Computed values

[DFT (LDA)] ZnNbF6 [P312] (remark: doubtful: a missing or small moment may come from starting with too little spin, or none): formation enthalpy = -2.90 eV per atom
[DFT-r2SCAN] Al4N3P [Cm]: conduction-band effective mass = 0.28 m₀
[DFT-HSE06] KScS2 [P-3m1] (remark: without LO-TO splitting): highest optical phonon frequency at Γ = 350 cm⁻¹
[rMS-RPBEl] NbMo3 [Fm-3m]: cell volume per atom = 16.1 A^3/atom
[DFT-HSE06] ScInN2 [Pmmn]: calculated electronic band gap = 2.90 eV
[DFT-PBEsol] GaAlBAs3 [P3m1]: formation enthalpy = -0.06 eV per atom
[DFT-r2SCAN] YPt2Cu [P4/mmm]: mass density = 13.50 g/cm³, average nearest-neighbor distance = 2.844 Å, lattice parameter a = 4.134 Å, cell length c = 3.906 Å, ⟨d⟩ from the Cu site to its 12 NNs = 2.870 Å
[DFT-HSE06] ordered MgS0.5Te0.5 [P3m1]: calculated smallest direct gap = 2.376 eV
[DFT-r2SCAN] barium metastannate (BaSnO3) [R-3]: lowest zone-center optical phonon frequency (negative if imaginary) = 102.3 cm⁻¹, mean clamped-ion dielectric constant = 3.752, directionally averaged long-wavelength refractive index = 1.937, birefringence (n_e − n_o) = -0.065 [measured: BaSnO3 (Pm-3m): electronic permittivity 3.3 (single crystal, 298 K, flux-grown), refractive index 2.07 (single crystal, at 800 nm, melt-grown, ellipsometry)]
[r2SCAN+D3(BJ)-ATM] ordered ScTe0.5S0.5 [R3m]: density of states within about 0.2 eV of the Fermi energy = 0.216 states/eV per atom, Fermi-surface average of v_F = 2.870 10⁵ m/s
[SevenNet-0 (machine-learned potential)] potassium trithioantimonate(III) (K3SbS3) [R3m]: cell volume per atom = 32.4 A^3/atom
[DFT-PBEsol] Y2RuNiZn [Imm2]: density of states within about 0.2 eV of the Fermi energy = 0.666 states/eV per atom, isotropic shear modulus μ (Hill approximation) = 37.46 GPa, E_VRH = 100.6 GPa, Hill-averaged Poisson ratio = 0.342, polycrystalline longitudinal sound velocity = 4.654 km/s, transverse sound velocity v_t of the polycrystalline aggregate = 2.279 km/s
[DFT-r2SCAN] MoHfTaC3 [Imm2]: density of states within about 0.2 eV of the Fermi energy = 0.374 states/eV per atom, orientationally averaged unscreened plasma frequency = 5.536 eV, ρ × λ (directional average) = 9.796 10⁻¹⁶ Ω m²
[DFT-r2SCAN] GaAs [P42/mnm], +2.4% biaxial strain in the (001) plane (remark: without LO-TO splitting): highest optical phonon frequency at Γ = 272 cm⁻¹ [measured: unstrained GaAs (F-43m): highest zone-centre phonon 268.2 cm⁻¹ (far-infrared ellipsometry)]
[MACE-MPA-0 (machine-learned potential)] Sr3CaHg2Ge2 [P-4m2]: formation enthalpy = -0.56 eV per atom
[DFT-r2SCAN] YMn2Cu [R3m]: lowest zone-center optical phonon frequency (negative if imaginary) = 119.8 cm⁻¹
[DFT-r2SCAN] ordered Al0.25Ga0.75N [Amm2]: formation enthalpy = -0.84 eV per atom
[SevenNet-l3i5 (machine-learned potential)] LaRhAs [I41md]: cell volume per atom = 22.3 A^3/atom [measured: volume 21.84 Å³/atom (diffraction)]
[DFT-PBEsol] MgZn3S3Se [Amm2], under biaxial strain of -1% in the (001) plane: total (electronic + ionic) dielectric constant = 8.7
[DFT-PBEsol] Sc2HfN3 [P-3m1]: density of states within about 0.2 eV of the Fermi energy = 0.174 states/eV per atom, isotropic shear modulus μ (Hill approximation) = 180.2 GPa, E_VRH = 430.0 GPa, elastic stiffness c11 = 475.9 GPa, elastic stiffness c12 = 111.2 GPa, elastic stiffness c13 = 117.0 GPa
[DFT-HSE06] YSc3Ga2N6 [P2/m]: calculated smallest direct gap = 1.617 eV
[DFT-r2SCAN] Cu2ZnGeS3Te [Cm], [001]–[010] shear strain: +4.5%: lowest zone-center optical phonon frequency (negative if imaginary) = 70.77 cm⁻¹
[MACE-MPA-0 (machine-learned potential)] Mg2NbCu3 [P4/mmm] (remark: without LO-TO splitting): highest optical phonon frequency at Γ = 237 cm⁻¹
[SCAN0] NaCuHgSnSe4 [I-4], +2.4% (110) biaxial strain, out-of-plane dimension fixed: calculated smallest direct gap = 1.350 eV